Q: What does PBE give for MnFeB8 (C2/m)?
A: The net magnetization is 0.0 Bohr magnetons per atom.

Q: What does PBE+U give for Zn2MnSr2F10 (C2/m)?
A: The largest single-site spin moment (m_max) is 4.670 μB.

Q: What does PBE+D3(BJ) give for Cd2AsI (P3m1) (+4.5% shear strain between [0001] and [1-100])?
A: The ⟨d_NN⟩ is 2.681 angstrom, the shortest I–neighbor distance in the first coordination shell is 3.020 angstrom and the longest I–neighbour distance in the first coordination sphere is 3.032 angstrom.

Q: What does LDA give for alpha-PbO2-type SnO2 (Pbcn) (remark: doubtful: it includes the strain energy of another functional's geometry)?
A: The enthalpy of formation is -1.9 eV/atom.
Experimentally, SnO2 (tetragonal, P42/mnm) has a formation enthalpy of -580.7 kJ/mol (298 K).

Q: What does non-SCC DFTB (tight binding) give for w-BN (P63mc) (-0.75% biaxial strain in the (0001) plane)?
A: The hole effective mass m_h* harmonically averaged over directions is 0.799 m0, the strain energy E_s is 1.724 meV/atom and the ⟨σ_∥⟩ (tension positive) is -5.905 GPa.

Q: What does r2SCAN+D3(BJ) give for MoZrN2 (P-3m1) (remark: doubtful)?
A: The electronic DOS in a window of about ±0.2 eV centered on the Fermi energy is 0.304 states/eV per atom.

Q: What does Stillinger-Weber (force field) give for ZnCdSe2 (P3m1) (-2% uniaxial strain along [1-100])?
A: The volume is 25 Å³/atom.

Task: estimate the LDA result for Ge3Si7 (Cm) (+2% biaxial strain in the (100) plane) (remark: doubtful: the gap is so narrow that the bands may be inverted).
Answer: hole effective mass m_h* harmonically averaged over directions 0.156 m0

Task: estimate the LDA result for NbLiO3 (C2/m) (+1% uniaxial strain along [010], other dimensions held).
Answer: hole effective mass m_h* harmonically averaged over directions 1.488 m0

Task: estimate the LDA (VWN) result for KRbO (P4/nmm).
Answer: calculated energy band gap 1.4 eV

Task: estimate the PBEsol result for GaBP2 (R3m).
Answer: effective mass of electrons 0.31 m0

Task: estimate the AM05 result for AlIn2N3 (P3m1) (+2% biaxial strain in the (0001) plane, other dimensions held).
Answer: hole effective mass m_h* harmonically averaged over directions 0.184 m0

Q: What does PET-OMAD-S (machine-learned potential) give for CdAlZr4 (P-6m2)?
A: The bulk modulus B is 97 GPa.

Task: estimate the PBEsol result for Cd2MgTe3 (Imm2).
Answer: hole effective mass m_h* harmonically averaged over directions 0.235 m0

Q: What does PBE give for Pb2ZrRuO6 (R3m) (on the lattice of Pb2ZrSnO6)?
A: The net magnetization is 0.2 Bohr magnetons per atom.

Q: What does r2SCAN give for AgRbI2 (P-3m1) (on the lattice of RbAgBr2)?
A: The effective mass of electrons is 0.47 m0.

Q: What does HSE06@PBE give for monoclinic ZrO2 (P21/c) (-1.5% biaxial strain in the (010) plane, other dimensions held)?
A: The calculated minimum direct band gap is 5.620 eV.
As measured, unstrained ZrO2 (monoclinic, P21/c) has a smallest direct gap of 5.3 eV (electron energy loss spectroscopy).

Q: What does PW91 give for PbVO3 (P4mm) (+2.25% biaxial strain in the (001) plane)?
A: The largest single-site spin moment (m_max) is 0.899 μB.

Q: What does LDA give for NiSe (F-43m) (remark: doubtful: it includes the strain energy of another functional's geometry)?
A: The relative total energy (P4/nmm phase taken as zero) is 50.63 meV/atom.

Task: estimate the PBE result for SnZnO3 (R3c) (+2% biaxial strain in the (0001) plane) (remark: doubtful).
Answer: average ε_∞ 5.308 and long-wavelength index of refraction (isotropic average) 2.304

Q: What does PBEsol give for Al2Y (Fd-3m)?
A: The electronic DOS in a window of about ±0.2 eV centered on the Fermi energy is 0.595 states/eV per atom.

Task: estimate the r2SCAN result for ScSi2NbO8 (I-4m2) (remark: doubtful: it includes the strain energy of another functional's geometry).
Answer: enthalpy of formation -3.1 eV/atom

Task: estimate the r2SCAN result for TaPbS2 (P63/mmc).
Answer: enthalpy of formation -1.0 eV/atom

Task: estimate the r2SCAN result for PbAlAsSe (P4/mmm) (on the lattice of SnAlAsSe).
Answer: electronic DOS in a window of about ±0.2 eV centered on the Fermi energy 0.202 states/eV per atom and mean magnitude of the group velocity on the Fermi surface 10.92 10⁵ m/s

Q: What does PBEsol give for Zn8Cd2S8TeSe (Pm) (-1.5% uniaxial strain along [100])?
A: The volume is 21 Å³/atom.

Task: estimate the r2SCAN+D3(BJ)-ATM result for PtS2 (P-3m1) (+1.6% biaxial strain in the (0001) plane, other dimensions held) (remark: doubtful: it relaxed to a cell whose proportions differ from the given one's by over 8%).
Answer: strain energy E_s 7.891 meV/atom and ⟨σ_∥⟩ (tension positive) 4.025 GPa

Q: What does rev-vdW-DF2 give for Mo2SeTe3 (Imm2)?
A: The lattice parameter along the a axis is 3.474 angstrom, the unit-cell parameter b is 27.88 angstrom, the length of lattice vector c is 6.006 angstrom, the mass density is 7.464 g/cm³ and the ⟨d_NN⟩ is 2.669 angstrom.

Task: estimate the PBEsol result for Cr3Si (Fm-3m).
Answer: net magnetization 0.2 Bohr magnetons per atom

Q: What does rev-vdW-DF2 give for Al3B3N5P (P3m1) (remark: doubtful: the cell's symmetry or starting geometry may have kept it from a lower structure)?
A: The calculated minimum direct band gap is 1.151 eV.

Q: What does rigid-ion Morse (force field) give for MgCo2O3 (Cmc21)?
A: The volume is 12 Å³/atom.

Task: estimate the PBE result for TaZrSi4 (F222).
Answer: electronic DOS in a window of about ±0.2 eV centered on the Fermi energy 0.218 states/eV per atom

Task: estimate the PBEsol result for rocksalt PbTe.
Answer: enthalpy of formation -0.4 eV/atom
Measurements on PbTe (Fm-3m) find a formation enthalpy of -73.2 kJ/mol, or -0.379 eV/atom (B1, 298 K).